ScNiBN in P4/nmm; DFT (PBE); formation energy -1.09 eV per atom
chalcopyrite MgP2Si in I-42d; r2SCAN+rVV10; density 2.30 g/cm³; energy above competing phases -77 meV/atom; cohesive energy 3.96 eV/atom; vs expt.: density = 2.296 g/cm³ (chalcopyrite, X-ray)
MoO4Rb2 in C2/m; r2SCAN meta-GGA; volume 20.2 Å³ per atom; vs expt.: volume = 20.24 Å³/atom (diffraction)
F6Fe2Li in C2; r2SCAN+U; formation energy -2.70 eV per atom
ZrNbB4 in Immm; r2SCAN meta-GGA; density 6.47 g/cm³; energy above competing phases 6 meV/atom; cohesive energy 7.06 eV/atom; states at Fermi level 0.24 per eV per atom
NiS6Ti3 in P-31c; r2SCAN meta-GGA; magnetic moment 0.03 μB per atom
CsFeS2 in I-42d; DFT (PBE); density 3.65 g/cm³; energy above competing phases 102 meV/atom; cohesive energy 3.74 eV/atom; vs expt.: CsFeS2 (Immm): density = 3.64 g/cm³ (X-ray density, X-ray diffraction)
Cs2EuSiTe4 in I-42m; DFT (PBE); largest atomic moment 6.89 μB; magnetisation 0.24 T; lead of parallel spins over the best other order 1 meV per magnetic atom
Ag2ITe2Y in R3m; HSE06 hybrid DFT; theoretical least direct gap 2.46 eV
CuO3Si in Pmma; r2SCAN+rVV10; formation energy -2.10 eV per atom
Fe7K2O10 in P1; r2SCAN+U; formation energy -1.55 eV per atom
Cr2LiMgO7 in P1; r2SCAN+U (remark: the magnetic order is undecided); magnetic moment 0.09 μB per atom